First-principles data

Task: estimate the PBEsol result for Pb₂SeSO₆ (Pm, #6).
Answer: orientationally averaged effective hole mass (harmonic average) 1.891 m_0

Task: estimate the MS2 result for PtGe (F-43m, cubic) (remark: doubtful: it includes the strain energy of another functional's geometry).
Answer: energy difference ΔE with respect to the Pnma phase 421.4 meV per atom

Task: estimate the optB88-vdW result for a 2D sheet of SnZrS<sub>4</sub> (in the TiSnS<sub>4</sub> lattice).
Answer: E<sub>vac</sub> − E<sub>CBM</sub> 6.35 eV

Task: estimate the PBE result for LaYGa2O6 (P4/mmm).
Answer: average electron effective mass 0.58 m_0

Q: What does WC give for MnHfGe (P-62m, hexagonal) (under uniaxial strain of +1.5% in the [0001] direction, other dimensions fixed) (remark: doubtful: the result may owe much to the strain of another method's geometry)?
A: The electronic DOS in a window of about ±0.2 eV centered on the Fermi energy is 0.940 states/eV per atom, the degree of spin polarisation around E<sub>F</sub> is -31.39 % and the maximum local spin moment is 1.997 μB.

Task: estimate the PBE result for cubic AlAs ((001) in-plane biaxial strain of -3%, no out-of-plane cell relaxation).
Answer: total energy per atom referenced to zero strain 21.85 meV per atom and direction-averaged in-plane stress σ<sub>ip</sub> (positive for tension) -5.224 GPa

Task: estimate the PBE result for Mo<sub>2</sub>Nb<sub>2</sub>CN<sub>3</sub> (P2/m, monoclinic) (+1% strain applied along the [010] axis).
Answer: maximum first-shell bond length around carbon 2.201 Å and mean transverse strain ε<sub>trans</sub> -0.244 %

Q: What does PET-OMAD-S (machine-learned potential) give for AlBP<sub>2</sub> (P-3m1, trigonal) (remark: doubtful: it includes the strain energy of another functional's geometry)?
A: The E<sub>f</sub> is 0.06 eV per atom.

Task: estimate the PBE result for GeSi<sub>5</sub> (P3m1, trigonal).
Answer: bulk elastic modulus 84 GPa

Q: What does PBE+D3(BJ) give for SrMg2P2 (P-3m1)?
A: The theoretical E<sub>g</sub> (direct) is 2.130 eV.

Task: estimate the PBE result for CoW<sub>2</sub>Si (F-43m, cubic) (remark: without LO-TO splitting).
Answer: highest-frequency Γ mode without LO–TO splitting 259 1/cm

Task: estimate the LDA result for MoNbN<sub>2</sub> (P-3m1, trigonal) (5 GPa).
Answer: electronic DOS in a window of about ±0.2 eV centered on the Fermi energy 0.347 states/eV per atom

Task: estimate the r2SCAN+SOC result for Mo<sub>2</sub>W<sub>5</sub>C<sub>7</sub> (Cm, monoclinic) (remark: doubtful: it includes the strain energy of another functional's geometry).
Answer: E<sub>f</sub> -0.21 eV per atom

Task: estimate the PET-OMat-S (machine-learned potential) result for WZrTe<sub>8</sub> (P422, tetragonal).
Answer: cell volume per atom 30.3 Å³ per atom

Task: estimate the PBE+D3(BJ) result for ReSeTe (P6<sub>3</sub>mc, hexagonal) (in the WSeTe lattice).
Answer: electronic DOS in a window of about ±0.2 eV centered on the Fermi energy 0.955 states/eV per atom

Task: estimate the HSE06@PBE result for InYN<sub>2</sub> (P2<sub>1</sub>/m, monoclinic) (ε<sub>biax</sub> = +3% in the (010) plane).
Answer: theoretical electronic band gap 1.16 eV

Q: What does PBE give for AlIn<sub>2</sub>Sc<sub>2</sub>N<sub>5</sub> (I4mm, tetragonal) (under uniaxial strain of +2.4% in the [001] direction, other dimensions fixed)?
A: The average nearest-neighbour interatomic distance is 2.173 Å, the d<sub>min</sub>(N–first shell) is 2.057 Å and the maximum first-shell bond length around nitrogen is 2.714 Å.

In the lab, LiF (Fm-3m) shows a shear modulus of 48.98 GPa (rock salt, 298 K, adiabatic, Hill average from single-crystal constants, ultrasonic pulse), a Young's modulus of 110 GPa, a C11 of 111.2 GPa (300 K), a C12 of 42 GPa (cubic, single crystal, 298 K), a C44 of 63.33 GPa (300 K) and a Poisson's ratio of 0.225.
Q: What does PET-OMAD-S (machine-learned potential) give for LiF (Fm-3m)?
A: The G<sub>VRH</sub> is 56.23 GPa, the Young's modulus E in the Hill approximation is 138.4 GPa, the single-crystal elastic constant C11 is 143.2 GPa, the single-crystal elastic constant C12 is 56.66 GPa, the single-crystal elastic constant C44 is 67.00 GPa and the ν<sub>VRH</sub> is 0.230.

Q: What does HSE06@PBE give for ordered Ge<sub>0.5</sub>Si<sub>0.5</sub>O<sub>2</sub> (P6<sub>3</sub>mc, hexagonal)?
A: The theoretical electronic band gap is 6.23 eV.

Experiment gives NdSe (Fm-3m) an ordered moment of 1.57 μB (cubic, for Nd, 4.2 K).
Q: What does HSE06 give for rock-salt NdSe (Fm-3m)?
A: The maximum local spin moment is 3.122 μB.

Task: estimate the PET-MAD-S 1.6 (machine-learned potential) result for GaIn<sub>6</sub>As<sub>7</sub> (R3m, rhombohedral) (ε<sub>biax</sub> = -0.5% in the (0001) plane).
Answer: cell volume per atom 27.4 Å³ per atom

As measured, unstrained Mn2Ni4InGa (alloy, Fm-3m) has a saturation moment per atom of 1.034 μB (6 K, SQUID magnetometry).
Q: What does r2SCAN give for Mn2Ni4InGa (R-3m) (-1.2% uniaxial strain along [1-100])?
A: The magnetic moment is 1.16 μ_B/atom.

Q: What does PBEsol give for Ge<sub>5</sub>Si<sub>2</sub>C (P3m1, trigonal) (remark: doubtful)?
A: The electronic DOS in a window of about ±0.2 eV centered on the Fermi energy is 0.067 states/eV per atom.

Q: What does PBE give for PdPtSi<sub>2</sub> (Pmc2<sub>1</sub>, orthorhombic) ((001) in-plane biaxial strain of +3%, no out-of-plane cell relaxation)?
A: The electronic DOS in a window of about ±0.2 eV centered on the Fermi energy is 0.268 states/eV per atom.

Q: What does PBE+D3(BJ) give for Bi2IBr (Cm)?
A: The orientationally averaged effective hole mass (harmonic average) is 0.514 m_0.

Task: estimate the PBEsol result for CdZnS2 (P3m1) (remark: without LO-TO splitting).
Answer: highest-frequency Γ mode without LO–TO splitting 325 1/cm

Task: estimate the SCAN result for ordered PbS<sub>0.5</sub>Se<sub>0.5</sub> (P4/mmm, tetragonal) (2 GPa).
Answer: cell volume per atom 26.9 Å³ per atom

Q: What does MACE-MPA-0 (machine-learned potential) give for B2AsSb (P-4m2)?
A: The single-crystal elastic constant C44 is 72.74 GPa, the ν<sub>VRH</sub> is 0.310, the theoretical Vickers hardness (H<sub>v</sub>, empirical model) is 8.467 GPa, the polycrystalline longitudinal sound velocity is 6.000 km/s, the aggregate shear-wave velocity V<sub>S</sub> is 3.147 km/s and the Θ<sub>D</sub> (elastic) is 415.8 K.

Task: estimate the PBE+D3(BJ) result for ordered HfS<sub>1.5</sub>Se<sub>0.5</sub> (P3m1, trigonal).
Answer: cell length a 3.636 Å, unit-cell parameter c 11.80 Å, ρ 6.539 g cm⁻³, average nearest-neighbour interatomic distance 2.563 Å, d<sub>min</sub>(Hf–first shell) 2.532 Å and maximum first-shell bond length around hafnium 2.668 Å

Q: What does LDA give for Al<sub>3</sub>P<sub>2</sub>As (Cm, monoclinic) (in the Ga<sub>3</sub>P<sub>2</sub>As lattice)?
A: The theoretical E<sub>g</sub> (direct) is 1.897 eV.

Q: What does PET-MAD-S 1.6 (machine-learned potential) give for TiVC<sub>2</sub> (P4/mmm, tetragonal)?
A: The min. optical phonon freq. at Γ (imag. as negative) is 233.9 1/cm.

Task: estimate the PBE result for ordered Hf<sub>0.75</sub>Zr<sub>0.25</sub>O<sub>2</sub> (Pmm2, orthorhombic) (ε<sub>biax</sub> = -1.2% in the (100) plane).
Answer: average electron effective mass 0.88 m_0